Simulation summary

CuAgCoBr4 (I-4), +1.5% uniaxial strain along [110] / PBEsol (remark: without LO-TO splitting) / top optical phonon 241 cm⁻¹
rock salt GaP (Fm-3m, no. 225) / PBEsol / volume 16.5 Å³ per atom [measured: GaP (F-43m): volume = 20.24 Å³/atom (diffraction)]
Al3Ga2PAs4 (Imm2, no. 44), under 2 GPa / PET-OMAD-S (machine-learned potential) (remark: without LO-TO splitting) / top optical phonon 425 cm⁻¹
NiCu2 (P-3m1, no. 164) / r²SCAN+rVV10 / energy of formation 0.02 eV per atom